formula; space group; case; observed; method; remark; result
Mn4Al11; P-1; no spin; Mn4Al11 (P-1): formation enthalpy = -318.1 kJ/mol, or -0.2198 eV/atom; r2SCAN meta-GGA; -; enthalpy of formation -0.17 eV/atom
NaFeS₂; #92; -; NaFeS2 (I222): volume = 22.84 Å³/atom (diffraction); r2SCAN meta-GGA; -; mean atomic volume 22.5 Å³/atom
CsAuO₂; #63; -; -; r2SCAN+rVV10; -; calculated bandgap energy 2.00 eV
RhI₂Cl; #12; -; -; r2SCAN+rVV10; -; mean atomic volume 29.6 Å³/atom
HfZr₂O₆; #14; -; -; HSE06 hybrid DFT; -; calculated bandgap energy 5.34 eV
LuMg₂TaO₆; #8; -; -; HSE06 hybrid DFT; -; enthalpy of formation -3.02 eV/atom
Cs2NiRhO6; C2/c; -; -; r2SCAN+U; -; magnetization M 0.00 Bohr magnetons per atom
RbAgPd₂F₆; #155; -; -; HSE06 hybrid DFT; -; "calculated smallest valence-to-conduction band separation at the same k-point 3.94 eV; mass density 5.61 g/cm3"
Lu₃Co₂In₄; #174; -; -; r2SCAN meta-GGA; -; mean atomic volume 20.6 Å³/atom
Mn₂TiTcO₆; #148; -; -; r2SCAN+U; -; enthalpy of formation -2.35 eV/atom
CeFe₁₀Al₂; #12; -; -; r2SCAN meta-GGA; -; mean atomic volume 13.7 Å³/atom
CsOsF₆; #216; -; -; r2SCAN meta-GGA; -; bulk modulus B_0 6 GPa
Na₂VO₃; #62; -; -; r2SCAN+U; the magnetic order is undecided; "maximum local magnetic moment 0.73 μB; saturation magnetization 0.16 T; FM stabilisation energy against the most favourable competing order 0.0 meV per magnetic atom"
Gd₃Cu₄Ge₄; #71; -; -; r2SCAN meta-GGA; -; enthalpy of formation -0.65 eV/atom
U₂Mn₃FeGe₄; #12; -; -; r2SCAN meta-GGA; -; "mass density 9.06 g/cm3; energy above the lowest-energy combination of other phases 21 meV per atom; cohesive energy 4.43 eV/atom; D(E_F) 0.59 per eV per atom"
Ni₄Al₄SnSi; #156; -; -; DFT (PBE); -; magnetization M 0.00 Bohr magnetons per atom
Na₃In(PO₄)₂; #12; -; -; HSE06 hybrid DFT; -; calculated bandgap energy 5.37 eV
YMn₆Ga₂Al₄; #38; -; -; r2SCAN meta-GGA; -; "mass density 5.39 g/cm3; cohesive energy 3.63 eV/atom; D(E_F) 0.34 per eV per atom"
FeSi-type RhGe; -; -; -; DFT (PBE); -; "shear modulus G 49 GPa; Young's modulus of elasticity 126 GPa"
CrGaB; #63; -; -; DFT (PBE); -; bulk modulus B_0 181 GPa
PbSnF₈; #15; -; -; r2SCAN+rVV10; -; calculated bandgap energy 2.31 eV
K2Ag2SiS4; Fddd; -; -; r2SCAN, on the structure from r2SCAN+rVV10, of the electrons alone; -; "refractive index n (r2SCAN) 2.136; r2SCAN birefringence 0.151"
ScOs₃B₄; #63; -; -; DFT (PBE); -; magnetization M 0.00 Bohr magnetons per atom
Li₄OI₂; #123; -; -; DFT (PBE); -; calculated bandgap energy 4.12 eV